First-principles data

DFT (r2SCAN) gives SrMg2(AsO4)2 (space group R-3) an average volume per atom of 12.1 Å^3/atom. hybrid DFT (HSE06) predicts that hafnium tin oxide (Hf3SnO8) (space group P2) has a theoretical direct band gap of 5.63 eV and a theoretical energy gap including spin-orbit interaction of 5.51 eV. Measurements on CaF2 (Fm-3m) find a band gap of 12.0 eV (approximate value). hybrid DFT (HSE06) gives alpha-CaF2 a theoretical E_gap of 9.45 eV. When IrTe2 (C2) is measured, the volume is 23.77 Å³/atom (100 K, diffraction). vdW-DF-cx gives 1T-IrTe2 an average volume per atom of 24.0 Å^3/atom. Experimentally, B4C (rhombohedral, R-3m) has a band gap of 2.1 eV (298 K, listed as direct). hybrid DFT (HSE06) predicts that B4C (space group Cm) has a theoretical direct band gap of 4.14 eV. Eliashberg theory (on r2SCAN's linear response, with PBEsol's spin-orbit correction) gives hafnium zirconium nitride (HfZrN) (space group P3m1) a Sommerfeld coefficient γ (r2SCAN, SOC-corrected where applicable) of 11.74 mJ/(mol K²), a T_c (anisotropic Eliashberg, r2SCAN, any SOC correction included) of 7.6 K, an electron-phonon coupling constant λ of 0.77, a superconducting T_c within the isotropic approximation to Eliashberg theory of 6.5 K, a relative spread of the superconducting gap over the Fermi surface (r2SCAN, with any SOC correction) of 56 % and an intrinsic London penetration depth from r²SCAN, with any correction for spin-orbit coupling of 67 nm. DFT (r2SCAN) predicts that strontium platinum arsenide (Sr3Pt4As4) (space group Pmmm) has an E_f of -1.02 eV per atom. DFT (r2SCAN) gives TlPb intermetallic (space group P4/mmm) a shear modulus of elasticity of 5 GPa and a Young's modulus of elasticity of 16 GPa. HSE06 with spin-orbit coupling where it matters, at 300 K gives As4K2SiZn3 (space group C222) an electron density-of-states effective mass (HSE06) of 0.34 m₀. In the lab, O2Ti (rutile, P42/mnm) shows a highest zone-centre phonon of 826 cm⁻¹ (B2g, highest Raman-active mode). HSE06+D3 gives brookite O2Ti a highest Γ-point phonon frequency without LO–TO splitting (HSE06) of 902 cm⁻¹, a HSE06-calculated scattering efficiency S of the strongest Raman band above 50 cm⁻¹ of 996.1 10⁻⁹ per cm and steradian, an integrated intensity of the strongest Raman mode normalized to the total spectral area, calculated with HSE06 of 23 %, a total Raman scattering efficiency above 50 cm⁻¹ (HSE06, LO modes excluded) of 4286.0 10⁻⁹ per cm and steradian and a position of the strongest Raman peak (HSE06) of 159 cm⁻¹. r2SCAN with the gap of HSE06, with independent particles predicts that AlCuGeTe4 (space group I-4) has a largest principal refractive index at 1550 nm of 3.31. r2SCAN+rVV10 gives the (0001) face of strontium aluminum sulfide (SrAl2S4) (space group R-3m) a γ_surf of 0.12 J/m^2. hybrid DFT (HSE06) predicts that gold scandium oxide (AuScO2) (space group R-3m) has a κ_L along a at room temperature (HSE06, BTE) of 17.70 W/mK, a lattice contribution to the thermal conductivity along b at room temperature (Boltzmann transport, HSE06 hybrid functional) of 17.70 W/mK, a κ_L,c (300 K, BTE, HSE06) of 28.74 W/mK, a phonon mean free path at 50% cumulative lattice thermal conductivity at room temperature (BTE, HSE06) of 68.0 nm, an orientation-averaged phonon thermal conductivity at room temperature excluding phonon-isotope scattering (BTE with the HSE06 hybrid functional) of 21.39 W/mK and a four-phonon scattering fraction for heat-carrying phonons at room temperature (BTE, HSE06) of 13.2 %. DFT (r2SCAN) gives magnesium platinum oxide (Mg2Pt3O8) (space group R-3m) a shear modulus of elasticity of 43 GPa and a Young's modulus of elasticity of 119 GPa. Ziman's formula (on r2SCAN's electron-phonon coupling, with PBEsol's spin-orbit correction) gives Ta3VRu2 intermetallic (space group Cmmm) a temperature coefficient of the phonon-limited resistivity at room temperature (r2SCAN, with any spin-orbit correction) of 0.378 % per K. hybrid DFT (HSE06) predicts that Al9BO18SrZr (space group P6_3/m) has a theoretical E_gap of 6.64 eV. phonons at Γ and the response to a field (r2SCAN) predicts that CuHg2AlS4 (space group I-4) (temperature: 600, bands: hse06, carriers: holes, doping: 19) has a static dielectric constant ε_s (AMSET input) of 16.4 and a ħω_po of 20 meV. Boltzmann equation in the hybrid HSE06 gives tetragonal CsN3 (space group I4/mcm) a mode-averaged relative phonon linewidth ⟨Γ/ω⟩ (HSE06 + BTE, 300 K) of 50.84 %. hybrid DFT (HSE06) gives silver beryllium tin telluride (Ag2BeSnTe4) (space group I-4) a theoretical direct band gap of 1.19 eV. Measurements on RuMo2Se4 (Chevrel phase, R-3) find a band gap of 1.3 eV. DFT (r2SCAN) predicts that ruthenium molybdenum selenide (RuMo2Se4) (space group P-1) has a theoretical direct band gap of 0.59 eV. r2SCAN+rVV10 gives Mg2SnSiN4 (space group I-42m) a net magnetic moment μ of 0.00 Bohr magnetons per atom. r2SCAN+rVV10 predicts that actinium gallium telluride (Ac5GaTe4) (space group I4/m) has a net magnetic moment μ of 0.00 Bohr magnetons per atom. DFT (r2SCAN) predicts that the (100) face of β-Ca2O4Si has a γ_surf of 1.02 J/m^2. Measurements on NdTiTaO6 (phase not stated) find a static permittivity of 43.1 (ceramic, microwave frequency). r2SCANh predicts that neodymium titanium tantalum oxide (NdTiTaO6) (space group Pna2_1) has a static relative permittivity of 51.2. revTPSS predicts that CaZn2 intermetallic (space group Imma) has a net magnetic moment μ of 0.00 Bohr magnetons per atom. When MgO (Fm-3m) is measured, the surface energy is 1.2 J/m² (experimental). DFT (r2SCAN) predicts that the (331) face of B3 MgO (remark: may be polar) has a γ_surf of 2.05 J/m^2. DFT (r2SCAN) predicts that gadolinium aluminum oxide (Gd3AlO) (space group Pm-3m) has a shear modulus of elasticity of 51 GPa and a Young's modulus of elasticity of 128 GPa. hybrid DFT (HSE06) predicts that bismuth copper selenide (BiCu3Se4) (space group Cm) has an E_f of -0.25 eV per atom. G0W0 from r2SCAN gives barium copper arsenide (BaCu2As2) (space group I4/mmm) a G0W0 electron lifetime at 2 eV of 7.0 fs, a single-shot GW inelastic MFP of excited electrons at 2 eV of 4.6 nm, a single-shot GW inelastic MFP of excited electrons at 5 eV of 1.83 nm, an inelastic lifetime τ of 2 eV holes in the G0W0 approximation of 4.2 fs and an inelastic mean free path (IMFP) of 2 eV holes from G₀W₀ of 1.4 nm. r2SCAN+U predicts that CuCdMn2O6 (space group C2/m) (temperature: 300) (remark: without scattering by spins) has a largest eigenvalue of κ_lat (r2SCAN+U, phonon BTE, T = 300 K) of 10.34 W/mK, an orientation-averaged κ_ph at room temperature with all elements monoisotopic (Boltzmann transport, r2SCAN with a Hubbard U correction) of 8.89 W/mK, a κ_L along a at room temperature (BTE, r2SCAN+U) of 10.28 W/mK, a lattice contribution to the thermal conductivity along b at room temperature (Peierls–Boltzmann equation, r2SCAN with a Hubbard U correction) of 10.07 W/mK and a κ_L along c at room temperature (r2SCAN+U, phonon BTE) of 6.87 W/mK. r2SCAN+rVV10 gives CaGa2I6 (space group R3) an average volume per atom of 39.7 Å^3/atom. r2SCAN+rVV10 gives As3SbSe6 (space group P-1) a shear modulus of elasticity of 13 GPa and a Young's modulus of elasticity of 33 GPa.